{"compound": "tetragonal hafnium orthosilicate (HfSiO4)", "space_group": "I41/amd", "system": "(110) face, d_slab = 9.4 Å", "method": "PBE", "γ_surf [J m-2]": 1.20}
{"compound": "(11-20) CuPt-ordered Ga2PAs surface", "system": "d_slab = 7.8 Å", "method": "PBE", "remark": "doubtful: it includes the strain energy of another functional's geometry", "γ_surf [J m-2]": 0.60}
{"compound": "tetragonal niobium phosphide (NbP)", "space_group": "I41md", "system": "(110) face, d_slab = 7.1 Å", "method": "LDA", "work function Φ [eV]": 4.35}
{"compound": "CdZnO2", "space_group": "Cmmm", "method": "PBE", "compression modulus [GPa]": 101}
{"compound": "orthorhombic PbSnO2", "space_group": "Pmma", "system": "two-dimensional structure, 2-layer-thick film", "method": "r²SCAN+rVV10", "average nearest-neighbor distance [Å]": 2.231, "distance between the outermost atomic planes [Å]": 7.620, "mean interlayer spacing ⟨d⟩ [Å]": 5.070}
{"compound": "(11-20) ferroelectric LN surface", "system": "d_slab = 10.3 Å", "method": "PET-OMat-S+D3(BJ) (machine-learned potential)", "γ_surf [J m-2]": 1.30}
{"compound": "B1 strontium selenide", "experiment": "optical gap = 3.73 eV (NaCl type, 300 K, absorption edge)", "method": "PBE0@PBE", "computed band-gap energy [eV]": 3.78}
{"compound": "monoclinic SiGe", "space_group": "Cm", "system": "neutral Si vacancy (VSi) (site 3 of 5), 30-atom cell, Ge-rich growth conditions", "method": "PBEsol", "defect formation enthalpy ΔHf [eV]": 2.85}
{"compound": "TaWGe2Si2", "space_group": "Amm2", "system": "(010) surface, 4.6 Å film", "method": "PBE", "work function Φ [eV]": 4.47}
{"compound": "trigonal Bi3Te2Se", "space_group": "P3m1", "system": "neutral Te vacancy (VTe) (site 4 of 4), pure-element reservoirs, 36-atom supercell", "method": "PBE+D3(BJ)", "defect formation enthalpy ΔHf [eV]": 1.91}
{"compound": "(010) orthorhombic HfTaNbC3 surface", "space_group": "Imm2", "system": "d_slab = 9.0 Å", "method": "rev-vdW-DF2", "DOS near EF (about ±0.2 eV) [states/eV per atom]": 0.223}
{"compound": "SiGe2N4", "space_group": "Imma", "method": "PBEsol", "formation energy referenced to the Fd-3m phases of Si3N4 and Ge3N4 [meV per atom]": -6.073}
{"compound": "WTeSe", "space_group": "C2/m", "method": "rev-vdW-DF2", "directionally averaged hole effective mass (harmonic mean) [m0]": 1.065}
{"compound": "hexagonal Cr3Co3Ir2", "space_group": "P-6m2", "method": "PBE", "remark": "doubtful: the average over energy may be far from the value at the Fermi level itself, and can even change the other way", "DOS near EF (about ±0.4 eV) [states/eV per atom]": 1.119}
{"compound": "cubic CsTlI3", "space_group": "Pm-3m", "method": "PBE", "volumetric mass density [g/cm^3]": 4.806, "average nearest-neighbor distance [Å]": 3.402, "a [Å]": 6.284, "avg. distance from I to its 2 NNs [Å]": 3.142}
{"compound": "wurtzite silicon carbide", "system": "neutral Si vacancy (VSi), 48-atom cell, C-rich growth conditions", "method": "PET-OMat-S (machine-learned potential)", "defect formation enthalpy ΔHf [eV]": 7.18}
{"compound": "face-centered tetragonal indium", "system": "substitutional Zn dopant (ZnIn), 1 out of 27", "method": "r2SCAN", "DOS near EF (about ±0.4 eV) [states/eV per atom]": 0.414}
{"compound": "α-lead monoxide", "system": "two-dimensional structure, 3-layer-thick film", "method": "LDA", "electron band mass [m0]": 0.39}
{"compound": "GaAl2N3", "system": "thin film exposing the (010) face, roughly 14 Å in thickness, a {110} face of the cubic parent, outermost aluminum substituted with scandium", "method": "PBEsol", "computed Eg (direct) [eV]": 1.541}
{"compound": "chalcopyrite zinc tin arsenide", "experiment": "formation enthalpy = -58.6 kJ/mol", "method": "rev-vdW-DF2", "enthalpy of formation [eV per atom]": -0.14}
{"compound": "r-boron nitride", "space_group": "R3m", "system": "two-dimensional structure, number of layers: 1", "experiment": "BN (R3m): optical gap = 6.15 eV (film, 1 layer, 4 K, deep-UV reflectance contrast)", "method": "HSE06@PBE", "computed band-gap energy [eV]": 5.65}
{"compound": "trigonal SnSTe", "space_group": "P3m1", "method": "r²SCAN+rVV10", "remark": "doubtful: it includes the strain energy of another functional's geometry", "enthalpy of formation [eV per atom]": -0.26}
{"compound": "cubic palladium diselenide (PdSe2)", "space_group": "Pa-3", "system": "(001) face, d_slab = 6.2 Å", "experiment": "bulk PdSe2 (distorted pyrite-type orthorhombic, Pbca): band gap = 0.4 eV", "method": "r2SCAN", "remark": "doubtful: so small a gap may close between the k-points", "computed band-gap energy [eV]": 0.08}
{"compound": "GaP", "space_group": "I-4m2", "system": "under +2.4% of biaxial strain in the (001) plane", "experiment": "GaP (F-43m): band gap = 2.25 eV (p-type)", "method": "PBE0@PBE", "computed widest band gap in the vicinity of the Fermi level [eV]": 2.464, "computed energy of the lowest unoccupied state relative to the highest occupied state [eV]": 2.464}